Calculated properties

| Crystal | Symmetry | System | Method | Remark | Result | observed |
|---|---|---|---|---|---|---|
| GaAlN2 | P3m1 | ordered P3m1 structure with 50% unlike-atom pairs | SevenNet-0+D3(BJ) (machine-learned potential) | - | energy relative to the P3m1 ordering with 25% unlike pairs 1.000 meV per atom | - |
| NaLuS2 | R-3m | +1.2% shear, axes [1-100] and [11-20] | PBEsol+D3 | - | min. optical phonon freq. at Γ (imag. as negative) 141.2 cm-1 | - |
| PbV2O6 | C2/m | (001) in-plane biaxial strain of +1.5% | GGA-PBE | - | computed electronic band gap 2.06 eV | unstrained PbV2O6 (Pnma): band gap = 2.6 eV |
| ZrHf7Si8 | Pmmm | under an applied pressure of 4 GPa | rSCAN | - | computed electronic band gap 0.00 eV | - |
| Zr6NiZn | Pm-3 | ε_[111] = -1.6%, uniaxial | PET-MAD-S 1.6 (machine-learned potential) | - | V/N 20.1 Å³ per atom | - |
| LiBiSe2 | R-3m | - | PET-MAD-S 1.6 (machine-learned potential) | - | V/N 24.3 Å³ per atom | - |
| Ca2MnFeSi2 | P-4m2 | - | GGA-PBEsol | - | net spin moment 0.51 μB per atom | - |
| ScInS3 | - | 2D sheet, keeping the ScInSe3 lattice | GGA-PBE | doubtful | electron affinity (EA) 4.61 eV | - |